Calculated properties

Within r2SCAN+rVV10, orthorhombic MgAlH5 [C2221] is found to have a lattice thermal conductivity along the a axis at room temperature from the Boltzmann transport equation with r2SCAN of 14.67 W/mK, a κ_lat,b (300 K, BTE, r2SCAN) of 14.30 W/mK, a κ_ph ∥ c (300 K, BTE, r2SCAN) of 22.21 W/mK, a phonon mean free path at 50% cumulative lattice thermal conductivity at room temperature (BTE, r2SCAN) of 65.9 nm, an isotropic average of the lattice thermal conductivity tensor at room temperature without isotopic disorder (phonon Boltzmann equation, r2SCAN meta-GGA) of 17.98 W/mK and a four-phonon scattering fraction for heat-carrying modes at room temperature from the Boltzmann transport equation with r2SCAN of 5.2 %. Within r²SCAN, Cu2SiTe3 [Cc] is found to have a lattice thermal conductivity along the a axis at room temperature from the Boltzmann transport equation with r2SCAN of 6.45 W/mK, a κ_lat,b (300 K, BTE, r2SCAN) of 6.12 W/mK, a κ_ph ∥ c (300 K, BTE, r2SCAN) of 6.30 W/mK, a phonon mean free path at 50% cumulative lattice thermal conductivity at room temperature (BTE, r2SCAN) of 123.4 nm, an isotropic average of the lattice thermal conductivity tensor at room temperature without isotopic disorder (phonon Boltzmann equation, r2SCAN meta-GGA) of 6.35 W/mK and a four-phonon scattering fraction for heat-carrying modes at room temperature from the Boltzmann transport equation with r2SCAN of 11.9 %. Within r2SCAN+rVV10, rhombohedral ZnGaPS [R3m] is found to have a lattice thermal conductivity along the a axis at room temperature from the Boltzmann transport equation with r2SCAN of 33.13 W/mK, a κ_lat,b (300 K, BTE, r2SCAN) of 33.13 W/mK, a κ_ph ∥ c (300 K, BTE, r2SCAN) of 35.47 W/mK, a phonon mean free path at 50% cumulative lattice thermal conductivity at room temperature (BTE, r2SCAN) of 440.4 nm, an isotropic average of the lattice thermal conductivity tensor at room temperature without isotopic disorder (phonon Boltzmann equation, r2SCAN meta-GGA) of 35.62 W/mK and a four-phonon scattering fraction for heat-carrying modes at room temperature from the Boltzmann transport equation with r2SCAN of 11.1 %. cubic Li3NbS4 [P-43m] was studied in r²SCAN, where its lattice thermal conductivity along the a axis at room temperature from the Boltzmann transport equation with r2SCAN equals 2.34 W/mK, its κ_lat,b (300 K, BTE, r2SCAN) equals 2.34 W/mK, its κ_ph ∥ c (300 K, BTE, r2SCAN) equals 2.34 W/mK, its phonon mean free path at 50% cumulative lattice thermal conductivity at room temperature (BTE, r2SCAN) equals 30.4 nm, its isotropic average of the lattice thermal conductivity tensor at room temperature without isotopic disorder (phonon Boltzmann equation, r2SCAN meta-GGA) equals 2.35 W/mK and its four-phonon scattering fraction for heat-carrying modes at room temperature from the Boltzmann transport equation with r2SCAN equals 34.1 %. cubic CdRh2O4 [Fd-3m] was studied in r²SCAN, where its lattice thermal conductivity along the a axis at room temperature from the Boltzmann transport equation with r2SCAN equals 25.14 W/mK, its κ_lat,b (300 K, BTE, r2SCAN) equals 25.14 W/mK, its κ_ph ∥ c (300 K, BTE, r2SCAN) equals 25.14 W/mK, its phonon mean free path at 50% cumulative lattice thermal conductivity at room temperature (BTE, r2SCAN) equals 117.6 nm, its isotropic average of the lattice thermal conductivity tensor at room temperature without isotopic disorder (phonon Boltzmann equation, r2SCAN meta-GGA) equals 25.45 W/mK and its four-phonon scattering fraction for heat-carrying modes at room temperature from the Boltzmann transport equation with r2SCAN equals 4.0 %. tetragonal BaGe2P2 [P42mc] was studied in r²SCAN, where its lattice thermal conductivity along the a axis at room temperature from the Boltzmann transport equation with r2SCAN equals 2.26 W/mK, its κ_lat,b (300 K, BTE, r2SCAN) equals 2.26 W/mK, its κ_ph ∥ c (300 K, BTE, r2SCAN) equals 2.28 W/mK, its phonon mean free path at 50% cumulative lattice thermal conductivity at room temperature (BTE, r2SCAN) equals 69.4 nm, its isotropic average of the lattice thermal conductivity tensor at room temperature without isotopic disorder (phonon Boltzmann equation, r2SCAN meta-GGA) equals 2.28 W/mK and its four-phonon scattering fraction for heat-carrying modes at room temperature from the Boltzmann transport equation with r2SCAN equals 6.7 %. As measured, SnS2 (P-3m1) has a thermal conductivity of 3.45 W/(m K) (nanostructure, 16 nm, in the basal plane, 295 K, microfabricated thermoelectric measurement platform). Within r2SCAN+rVV10, 2H-SnS2 [P-3m1] is found to have a lattice thermal conductivity along the a axis at room temperature from the Boltzmann transport equation with r2SCAN of 16.14 W/mK, a κ_lat,b (300 K, BTE, r2SCAN) of 16.14 W/mK, a κ_ph ∥ c (300 K, BTE, r2SCAN) of 2.32 W/mK, a phonon mean free path at 50% cumulative lattice thermal conductivity at room temperature (BTE, r2SCAN) of 65.0 nm, an isotropic average of the lattice thermal conductivity tensor at room temperature without isotopic disorder (phonon Boltzmann equation, r2SCAN meta-GGA) of 11.75 W/mK and a four-phonon scattering fraction for heat-carrying modes at room temperature from the Boltzmann transport equation with r2SCAN of 3.9 %. Within r²SCAN, monoclinic MgZn2Te3 [Cc] is found to have a lattice thermal conductivity along the a axis at room temperature from the Boltzmann transport equation with r2SCAN of 12.43 W/mK, a κ_lat,b (300 K, BTE, r2SCAN) of 11.57 W/mK, a κ_ph ∥ c (300 K, BTE, r2SCAN) of 12.14 W/mK, a phonon mean free path at 50% cumulative lattice thermal conductivity at room temperature (BTE, r2SCAN) of 406.5 nm, an isotropic average of the lattice thermal conductivity tensor at room temperature without isotopic disorder (phonon Boltzmann equation, r2SCAN meta-GGA) of 12.25 W/mK and a four-phonon contribution to the total scattering rate of heat-carrying phonons at room temperature (r2SCAN) of 18.8 %. Within r²SCAN, zinc-blende BeTe is found to have a lattice thermal conductivity along the a axis at room temperature from the Boltzmann transport equation with r2SCAN of 77.79 W/mK, a κ_lat,b (300 K, BTE, r2SCAN) of 77.79 W/mK, a κ_ph ∥ c (300 K, BTE, r2SCAN) of 77.79 W/mK, a phonon mean free path at 50% cumulative lattice thermal conductivity at room temperature (BTE, r2SCAN) of 164.3 nm, an isotropic average of the lattice thermal conductivity tensor at room temperature without isotopic disorder (phonon Boltzmann equation, r2SCAN meta-GGA) of 154.48 W/mK and a four-phonon scattering fraction for heat-carrying modes at room temperature from the Boltzmann transport equation with r2SCAN of 10.1 %. Within r²SCAN, monoclinic Sr5P8 [C2/m] is found to have a lattice thermal conductivity along the a axis at room temperature from the Boltzmann transport equation with r2SCAN of 2.42 W/mK, a κ_lat,b (300 K, BTE, r2SCAN) of 2.54 W/mK, a κ_ph ∥ c (300 K, BTE, r2SCAN) of 2.82 W/mK, a phonon mean free path at 50% cumulative lattice thermal conductivity at room temperature (BTE, r2SCAN) of 28.1 nm, an isotropic average of the lattice thermal conductivity tensor at room temperature without isotopic disorder (phonon Boltzmann equation, r2SCAN meta-GGA) of 2.61 W/mK and a four-phonon scattering fraction for heat-carrying modes at room temperature from the Boltzmann transport equation with r2SCAN of 9.6 %. tetragonal ZnGaAlS4 [I-4] was studied in r2SCAN+rVV10, where its lattice thermal conductivity along the a axis at room temperature from the Boltzmann transport equation with r2SCAN equals 11.94 W/mK, its κ_lat,b (300 K, BTE, r2SCAN) equals 11.94 W/mK, its κ_ph ∥ c (300 K, BTE, r2SCAN) equals 15.06 W/mK, its phonon mean free path at 50% cumulative lattice thermal conductivity at room temperature (BTE, r2SCAN) equals 185.9 nm, its isotropic average of the lattice thermal conductivity tensor at room temperature without isotopic disorder (phonon Boltzmann equation, r2SCAN meta-GGA) equals 13.34 W/mK and its four-phonon scattering fraction for heat-carrying modes at room temperature from the Boltzmann transport equation with r2SCAN equals 6.6 %. Within r²SCAN, tetragonal AgZn2InTe4 [I-42m] is found to have a lattice thermal conductivity along the a axis at room temperature from the Boltzmann transport equation with r2SCAN of 3.87 W/mK, a κ_lat,b (300 K, BTE, r2SCAN) of 3.87 W/mK, a κ_ph ∥ c (300 K, BTE, r2SCAN) of 3.63 W/mK, a phonon mean free path at 50% cumulative lattice thermal conductivity at room temperature (BTE, r2SCAN) of 108.9 nm, an isotropic average of the lattice thermal conductivity tensor at room temperature without isotopic disorder (phonon Boltzmann equation, r2SCAN meta-GGA) of 3.82 W/mK and a four-phonon contribution to the total scattering rate of heat-carrying phonons at room temperature (r2SCAN) of 21.2 %. Within r2SCAN+rVV10, tetragonal In2GeS [I-42d] is found to have a lattice thermal conductivity along the a axis at room temperature from the Boltzmann transport equation with r2SCAN of 8.57 W/mK, a κ_lat,b (300 K, BTE, r2SCAN) of 8.57 W/mK, a κ_ph ∥ c (300 K, BTE, r2SCAN) of 8.00 W/mK, a phonon mean free path at 50% cumulative lattice thermal conductivity at room temperature (BTE, r2SCAN) of 116.2 nm, an isotropic average of the lattice thermal conductivity tensor at room temperature without isotopic disorder (phonon Boltzmann equation, r2SCAN meta-GGA) of 8.49 W/mK and a four-phonon scattering fraction for heat-carrying modes at room temperature from the Boltzmann transport equation with r2SCAN of 23.3 %. Within r²SCAN, hexagonal TbInO3 [P63cm] is found to have a lattice thermal conductivity along the a axis at room temperature from the Boltzmann transport equation with r2SCAN of 12.36 W/mK, a κ_lat,b (300 K, BTE, r2SCAN) of 12.36 W/mK, a κ_ph ∥ c (300 K, BTE, r2SCAN) of 14.29 W/mK, a phonon mean free path at 50% cumulative lattice thermal conductivity at room temperature (BTE, r2SCAN) of 147.6 nm, an isotropic average of the lattice thermal conductivity tensor at room temperature without isotopic disorder (phonon Boltzmann equation, r2SCAN meta-GGA) of 13.01 W/mK and a four-phonon scattering fraction for heat-carrying modes at room temperature from the Boltzmann transport equation with r2SCAN of 3.5 %. In experiments on CaMg(CO3)2 (R-3), the thermal conductivity is 4.7 W/(m K) (dolomite, single crystal, in the basal plane, 298 K) and the thermal conductivity is 4.3 W/(m K) (dolomite, single crystal, along c, 298 K). dolomite CaMg(CO3)2 [R-3] was studied in r²SCAN, where its lattice thermal conductivity along the a axis at room temperature from the Boltzmann transport equation with r2SCAN equals 7.63 W/mK, its κ_lat,b (300 K, BTE, r2SCAN) equals 7.63 W/mK, its κ_ph ∥ c (300 K, BTE, r2SCAN) equals 6.25 W/mK, its phonon mean free path at 50% cumulative lattice thermal conductivity at room temperature (BTE, r2SCAN) equals 18.0 nm, its isotropic average of the lattice thermal conductivity tensor at room temperature without isotopic disorder (phonon Boltzmann equation, r2SCAN meta-GGA) equals 7.22 W/mK and its four-phonon scattering fraction for heat-carrying modes at room temperature from the Boltzmann transport equation with r2SCAN equals 14.3 %. Within r2SCAN+rVV10, rhombohedral ordered Mg0.8Cd0.2Se [R3m] is found to have a lattice thermal conductivity along the a axis at room temperature from the Boltzmann transport equation with r2SCAN of 10.40 W/mK, a κ_lat,b (300 K, BTE, r2SCAN) of 10.40 W/mK, a κ_ph ∥ c (300 K, BTE, r2SCAN) of 4.40 W/mK, a phonon mean free path at 50% cumulative lattice thermal conductivity at room temperature (BTE, r2SCAN) of 48.6 nm, an isotropic average of the lattice thermal conductivity tensor at room temperature without isotopic disorder (phonon Boltzmann equation, r2SCAN meta-GGA) of 8.90 W/mK and a four-phonon scattering fraction for heat-carrying modes at room temperature from the Boltzmann transport equation with r2SCAN of 17.8 %. Within r²SCAN, Cu2Al2TeS3 [C2] is found to have a lattice thermal conductivity along the a axis at room temperature from the Boltzmann transport equation with r2SCAN of 6.32 W/mK, a κ_lat,b (300 K, BTE, r2SCAN) of 5.01 W/mK, a κ_ph ∥ c (300 K, BTE, r2SCAN) of 5.92 W/mK, a phonon mean free path at 50% cumulative lattice thermal conductivity at room temperature (BTE, r2SCAN) of 167.6 nm, an isotropic average of the lattice thermal conductivity tensor at room temperature without isotopic disorder (phonon Boltzmann equation, r2SCAN meta-GGA) of 5.78 W/mK and a four-phonon scattering fraction for heat-carrying modes at room temperature from the Boltzmann transport equation with r2SCAN of 12.6 %. Within r2SCAN+rVV10, orthorhombic BaY2Te4 [Pnma] is found to have a lattice thermal conductivity along the a axis at room temperature from the Boltzmann transport equation with r2SCAN of 1.19 W/mK, a κ_lat,b (300 K, BTE, r2SCAN) of 2.80 W/mK, a κ_ph ∥ c (300 K, BTE, r2SCAN) of 1.38 W/mK, a phonon mean free path at 50% cumulative lattice thermal conductivity at room temperature (BTE, r2SCAN) of 22.6 nm, an isotropic average of the lattice thermal conductivity tensor at room temperature without isotopic disorder (phonon Boltzmann equation, r2SCAN meta-GGA) of 1.81 W/mK and a four-phonon scattering fraction for heat-carrying modes at room temperature from the Boltzmann transport equation with r2SCAN of 8.5 %. Within r²SCAN, triclinic CaGd4O7 [P-1] (remark: without scattering by spins) is found to have a lattice thermal conductivity along the a axis at room temperature from the Boltzmann transport equation with r2SCAN of 3.23 W/mK, a κ_lat,b (300 K, BTE, r2SCAN) of 2.61 W/mK, a κ_ph ∥ c (300 K, BTE, r2SCAN) of 2.29 W/mK, an isotropic average of the lattice thermal conductivity tensor at room temperature without isotopic disorder (phonon Boltzmann equation, r2SCAN meta-GGA) of 2.71 W/mK and a r2SCAN Boltzmann-transport lattice thermal conductivity κ_l along the best-conducting direction at room temperature of 3.24 W/mK. orthorhombic CuPdSbS3 [P212121] was studied in r2SCAN+rVV10, where its lattice thermal conductivity along the a axis at room temperature from the Boltzmann transport equation with r2SCAN equals 2.60 W/mK, its κ_lat,b (300 K, BTE, r2SCAN) equals 4.12 W/mK, its κ_ph ∥ c (300 K, BTE, r2SCAN) equals 2.59 W/mK, its phonon mean free path at 50% cumulative lattice thermal conductivity at room temperature (BTE, r2SCAN) equals 60.0 nm, its isotropic average of the lattice thermal conductivity tensor at room temperature without isotopic disorder (phonon Boltzmann equation, r2SCAN meta-GGA) equals 3.14 W/mK and its four-phonon scattering fraction for heat-carrying modes at room temperature from the Boltzmann transport equation with r2SCAN equals 9.3 %. Within r2SCAN+rVV10, rhombohedral ordered CaTe0.25Se0.75 [R3m] is found to have a lattice thermal conductivity along the a axis at room temperature from the Boltzmann transport equation with r2SCAN of 2.95 W/mK, a κ_lat,b (300 K, BTE, r2SCAN) of 2.95 W/mK, a κ_ph ∥ c (300 K, BTE, r2SCAN) of 1.26 W/mK, a phonon mean free path at 50% cumulative lattice thermal conductivity at room temperature (BTE, r2SCAN) of 11.4 nm, an isotropic average of the lattice thermal conductivity tensor at room temperature without isotopic disorder (phonon Boltzmann equation, r2SCAN meta-GGA) of 2.42 W/mK and a four-phonon scattering fraction for heat-carrying modes at room temperature from the Boltzmann transport equation with r2SCAN of 12.2 %. Within r²SCAN, wolframite-type ScTaO4 [P2/c] is found to have a lattice thermal conductivity along the a axis at room temperature from the Boltzmann transport equation with r2SCAN of 9.71 W/mK, a κ_lat,b (300 K, BTE, r2SCAN) of 6.75 W/mK, a κ_ph ∥ c (300 K, BTE, r2SCAN) of 11.85 W/mK, a phonon mean free path at 50% cumulative lattice thermal conductivity at room temperature (BTE, r2SCAN) of 41.6 nm, an isotropic average of the lattice thermal conductivity tensor at room temperature without isotopic disorder (phonon Boltzmann equation, r2SCAN meta-GGA) of 9.45 W/mK and a four-phonon scattering fraction for heat-carrying modes at room temperature from the Boltzmann transport equation with r2SCAN of 3.3 %. In the lab, HfSiO4 (I41/amd) shows a thermal conductivity of 13.3 W/(m K) (polycrystal, 97.6% dense, 303 K, laser flash and hot disk) and a thermal conductivity of 11 W/(m K) (polycrystal, 295 K). Within r²SCAN, HfSiO4 [I41/amd] is found to have a lattice thermal conductivity along the a axis at room temperature from the Boltzmann transport equation with r2SCAN of 19.34 W/mK, a κ_lat,b (300 K, BTE, r2SCAN) of 19.34 W/mK, a κ_ph ∥ c (300 K, BTE, r2SCAN) of 22.16 W/mK, a phonon mean free path at 50% cumulative lattice thermal conductivity at room temperature (BTE, r2SCAN) of 88.9 nm, an isotropic average of the lattice thermal conductivity tensor at room temperature without isotopic disorder (phonon Boltzmann equation, r2SCAN meta-GGA) of 20.42 W/mK and a four-phonon scattering fraction for heat-carrying modes at room temperature from the Boltzmann transport equation with r2SCAN of 3.3 %. orthorhombic La3GaO6 [Cmc21] was studied in r²SCAN, where its lattice thermal conductivity along the a axis at room temperature from the Boltzmann transport equation with r2SCAN equals 3.06 W/mK, its κ_lat,b (300 K, BTE, r2SCAN) equals 2.51 W/mK, its κ_ph ∥ c (300 K, BTE, r2SCAN) equals 3.94 W/mK, its phonon mean free path at 50% cumulative lattice thermal conductivity at room temperature (BTE, r2SCAN) equals 42.5 nm, its isotropic average of the lattice thermal conductivity tensor at room temperature without isotopic disorder (phonon Boltzmann equation, r2SCAN meta-GGA) equals 3.17 W/mK and its four-phonon scattering fraction for heat-carrying modes at room temperature from the Boltzmann transport equation with r2SCAN equals 6.4 %. trigonal ordered Mg0.5Zn0.5Se0.5S0.5 [P3m1] was studied in r2SCAN+rVV10, where its lattice thermal conductivity along the a axis at room temperature from the Boltzmann transport equation with r2SCAN equals 18.85 W/mK, its κ_lat,b (300 K, BTE, r2SCAN) equals 18.85 W/mK, its κ_ph ∥ c (300 K, BTE, r2SCAN) equals 13.60 W/mK, its phonon mean free path at 50% cumulative lattice thermal conductivity at room temperature (BTE, r2SCAN) equals 99.2 nm, its isotropic average of the lattice thermal conductivity tensor at room temperature without isotopic disorder (phonon Boltzmann equation, r2SCAN meta-GGA) equals 17.96 W/mK and its four-phonon scattering fraction for heat-carrying modes at room temperature from the Boltzmann transport equation with r2SCAN equals 14.5 %. Within r²SCAN, Gd2ZnTiO6 [P21/c] (remark: without scattering by spins) is found to have a lattice thermal conductivity along the a axis at room temperature from the Boltzmann transport equation with r2SCAN of 3.62 W/mK, a κ_lat,b (300 K, BTE, r2SCAN) of 3.26 W/mK, a κ_ph ∥ c (300 K, BTE, r2SCAN) of 3.73 W/mK, an isotropic average of the lattice thermal conductivity tensor at room temperature without isotopic disorder (phonon Boltzmann equation, r2SCAN meta-GGA) of 3.60 W/mK and a r2SCAN Boltzmann-transport lattice thermal conductivity κ_l along the best-conducting direction at room temperature of 3.88 W/mK. As measured, AgGaS2 (I-42d) has a thermal conductivity of 1.5 W/(m K) (in the basal plane, 300 K) and a thermal conductivity of 1.4 W/(m K) (along c, 293 K). Within r2SCAN+rVV10, chalcopyrite AgGaS2 [I-42d] is found to have a lattice thermal conductivity along the a axis at room temperature from the Boltzmann transport equation with r2SCAN of 0.99 W/mK, a κ_lat,b (300 K, BTE, r2SCAN) of 0.99 W/mK, a κ_ph ∥ c (300 K, BTE, r2SCAN) of 0.85 W/mK, a phonon mean free path at 50% cumulative lattice thermal conductivity at room temperature (BTE, r2SCAN) of 6.1 nm, an isotropic average of the lattice thermal conductivity tensor at room temperature without isotopic disorder (phonon Boltzmann equation, r2SCAN meta-GGA) of 0.95 W/mK and a four-phonon scattering fraction for heat-carrying modes at room temperature from the Boltzmann transport equation with r2SCAN of 34.9 %. Li2TaNbO6 [R3] was studied in r²SCAN, where its lattice thermal conductivity along the a axis at room temperature from the Boltzmann transport equation with r2SCAN equals 4.42 W/mK, its κ_lat,b (300 K, BTE, r2SCAN) equals 4.42 W/mK, its κ_ph ∥ c (300 K, BTE, r2SCAN) equals 5.87 W/mK, its phonon mean free path at 50% cumulative lattice thermal conductivity at room temperature (BTE, r2SCAN) equals 20.5 nm, its isotropic average of the lattice thermal conductivity tensor at room temperature without isotopic disorder (phonon Boltzmann equation, r2SCAN meta-GGA) equals 4.92 W/mK and its four-phonon scattering fraction for heat-carrying modes at room temperature from the Boltzmann transport equation with r2SCAN equals 6.6 %. CaGeO3 wollastonite [P-1] was studied in r²SCAN, where its lattice thermal conductivity along the a axis at room temperature from the Boltzmann transport equation with r2SCAN equals 2.92 W/mK, its κ_lat,b (300 K, BTE, r2SCAN) equals 2.91 W/mK, its κ_ph ∥ c (300 K, BTE, r2SCAN) equals 2.42 W/mK, its phonon mean free path at 50% cumulative lattice thermal conductivity at room temperature (BTE, r2SCAN) equals 47.1 nm, its isotropic average of the lattice thermal conductivity tensor at room temperature without isotopic disorder (phonon Boltzmann equation, r2SCAN meta-GGA) equals 2.77 W/mK and its four-phonon scattering fraction for heat-carrying modes at room temperature from the Boltzmann transport equation with r2SCAN equals 15.7 %. beta-PbO2 was studied in r²SCAN (remark: without scattering by electrons), where its lattice thermal conductivity along the a axis at room temperature from the Boltzmann transport equation with r2SCAN equals 11.78 W/mK, its κ_lat,b (300 K, BTE, r2SCAN) equals 11.78 W/mK, its κ_ph ∥ c (300 K, BTE, r2SCAN) equals 14.65 W/mK, its isotropic average of the lattice thermal conductivity tensor at room temperature without isotopic disorder (phonon Boltzmann equation, r2SCAN meta-GGA) equals 12.76 W/mK and its r2SCAN Boltzmann-transport lattice thermal conductivity κ_l along the best-conducting direction at room temperature equals 14.65 W/mK. orthorhombic Ca3AlAs3 [Pnma] was studied in r²SCAN, where its lattice thermal conductivity along the a axis at room temperature from the Boltzmann transport equation with r2SCAN equals 1.79 W/mK, its κ_lat,b (300 K, BTE, r2SCAN) equals 3.68 W/mK, its κ_ph ∥ c (300 K, BTE, r2SCAN) equals 1.52 W/mK, its phonon mean free path at 50% cumulative lattice thermal conductivity at room temperature (BTE, r2SCAN) equals 16.4 nm, its isotropic average of the lattice thermal conductivity tensor at room temperature without isotopic disorder (phonon Boltzmann equation, r2SCAN meta-GGA) equals 2.35 W/mK and its four-phonon scattering fraction for heat-carrying modes at room temperature from the Boltzmann transport equation with r2SCAN equals 6.7 %. Cu2MgSiSe4 [Pmn21] was studied in r²SCAN, where its lattice thermal conductivity along the a axis at room temperature from the Boltzmann transport equation with r2SCAN equals 3.70 W/mK, its κ_lat,b (300 K, BTE, r2SCAN) equals 3.07 W/mK, its κ_ph ∥ c (300 K, BTE, r2SCAN) equals 3.71 W/mK, its phonon mean free path at 50% cumulative lattice thermal conductivity at room temperature (BTE, r2SCAN) equals 129.4 nm, its isotropic average of the lattice thermal conductivity tensor at room temperature without isotopic disorder (phonon Boltzmann equation, r2SCAN meta-GGA) equals 3.54 W/mK and its four-phonon scattering fraction for heat-carrying modes at room temperature from the Boltzmann transport equation with r2SCAN equals 13.7 %.